Calculated properties

At the RPBE level, C11b Hf2Cu shows a density of states N(E) averaged over approximately EF ± 0.2 eV of 0.504 states/eV per atom and a mean Fermi velocity ⟨vF⟩ of 3.644 10⁵ m/s.
At the MEAM (force field) level, Pt5Ni3 in Cmm2 (remark: without LO-TO splitting) shows a top zone-centre optical mode of 228 cm^-1.
According to GGA-PBEsol, KTl2Bi in Fm-3m (remark: without LO-TO splitting) has a top zone-centre optical mode of 122 cm^-1.
At the GGA-PBE level, FeSi2 in P4/mmm (+1.5% uniaxial strain along [100], other dimensions held) shows an average nearest-neighbor distance ⟨dNN⟩ of 2.361 Å, a shortest Fe–neighbor distance in the first coordination shell of 2.388 Å and a distance from Fe to its farthest first-shell neighbor of 2.388 Å.
According to LDA, Pt2SSe3 in Cm (-1.6% biaxial strain in the (100) plane) (remark: doubtful) has a density of states N(E) averaged over approximately EF ± 0.2 eV of 0.204 states/eV per atom.
According to PET-MAD-S 1.6 (machine-learned potential), CdHgZnS3 in P3m1 (+2% biaxial strain in the (0001) plane, other dimensions held) has a lowest zone-center optical phonon frequency (negative if imaginary) of 30.36 cm^-1.
At the rev-vdW-DF2 level, PbReSe4 in P3m1 (at 0.5 GPa) shows an average volume per atom of 23.4 Å^3/atom.
At the Stillinger-Weber (force field) level, Hg2STe in P-4m2 (+1% uniaxial strain along [001]) shows an E_strain of 0.295 meV per atom and a uniaxial normal stress (compression negative) of 0.326 GPa.
At the r2SCAN+rVV10 level, TaSnSe4 in P-3m1 shows an E_form of -0.63 eV per atom.
At the GGA-PBE level, K3BiNb2O9 in P4mm (+1.2% biaxial strain in the (001) plane) shows a density of states N(E) averaged over approximately EF ± 0.4 eV of 0.165 states/eV per atom and a ⟨σ∥⟩ (tension positive) of 3.832 GPa.
According to GGA-PBE, NbAsP in Cm (at 4 GPa) (remark: doubtful: the average over energy may be far from the value at the Fermi level itself, and can even change the other way) has a density of states N(E) averaged over approximately EF ± 0.4 eV of 0.146 states/eV per atom.
At the Tersoff (force field) level, CSi3 in P3m1 (+2.4% biaxial strain in the (0001) plane) shows an E_strain of 13.51 meV per atom and a ⟨σ∥⟩ (tension positive) of 5.981 GPa.
According to GGA-PBE, Cd3SSeTe in P3m1 has an elastic tensor component C44 of 12.47 GPa, a Poisson's ratio (Voigt–Reuss–Hill average) of 0.351, a longitudinal sound velocity vl (polycrystalline) of 3.445 km/s, an isotropic aggregate VS of 1.650 km/s and a Debye characteristic temperature from elastic data of 176.7 K.
According to LDA, Zr2HF in P-4m2 (at 6 GPa) has an average volume per atom of 13.2 Å^3/atom.
According to GGA-PBE, B11 TiCu has an average volume per atom of 14.4 Å^3/atom. Experimentally, it has a volume of 14.22 Å³/atom (diffraction).
At the PBE+U level, Ca3InCrO6 in R-3c shows a net spin moment of 0.00 μB/atom.
At the LDA level, SmTe in P63/mmc (started as wurtzite) shows a calculated energy gap of 0.00 eV. Experimentally, SmTe (phase not stated) has a band gap of 0.63 eV (Sm 4f to conduction band, thermal).
According to PET-OMat-S+D3(BJ) (machine-learned potential), InAlGa2As2Bi2 in Pm (+2.4% shear strain between [001] and [010]) has an E_strain of 1.098 meV per atom and a stress in shear of 0.532 GPa.
According to GGA-PBEsol, Mo2WN3 in Cmc21 has an average volume per atom of 9.8 Å^3/atom.
At the RPBE+D3 level, Zn2SSe in P-4m2 shows an average volume per atom of 21.2 Å^3/atom.
According to PBE+U, KMnTa2O7 in Pmc21 has an average volume per atom of 13.7 Å^3/atom.
At the GGA-PBEsol level, TaNb5N6 in Imm2 shows an average volume per atom of 10.6 Å^3/atom.
At the r²SCAN level, TiSiO4 in P-3m1 (at 4 GPa) shows a hole effective mass (harmonic mean over directions) of 1.139 m_0.
According to BLYP, Zr2Ti3N5 in R-3m (at 4.5 GPa) has a density of states N(E) averaged over approximately EF ± 0.2 eV of 0.393 states/eV per atom.
According to GGA-PBE, Zn4SnSiO8 in P2/m has an average electron effective mass of 0.22 m_0.
According to GGA-PBEsol, ZrTiSi4 in F222 has a density of states N(E) averaged over approximately EF ± 0.2 eV of 0.365 states/eV per atom.
According to GGA-PBE, 1T-HfSe2 in P-3m1 (+1.2% shear strain between [11-20] and [0001]) (remark: doubtful: the gap is so narrow that the bands may be inverted) has a hole effective mass (harmonic mean over directions) of 0.361 m_0.
According to PW91, Pb3C2Ge in Cmc21 (remark: doubtful: it includes the strain energy of another functional's geometry) has an E_form of 1.14 eV per atom.
At the GGA-PBEsol level, MgS in R3m shows a calculated energy gap of 3.34 eV.
According to GGA-PBE, Sr2TiHfO6 in P4/mmm has an E_form of -3.20 eV per atom.
At the SevenNet-l3i5 (machine-learned potential) level, Mo4S7Se in R3m (remark: without LO-TO splitting) shows a top zone-centre optical mode of 390 cm^-1.
At the GGA-PBE level, Tl3AsSe3 in R3m shows a hole effective mass (harmonic mean over directions) of 0.404 m_0.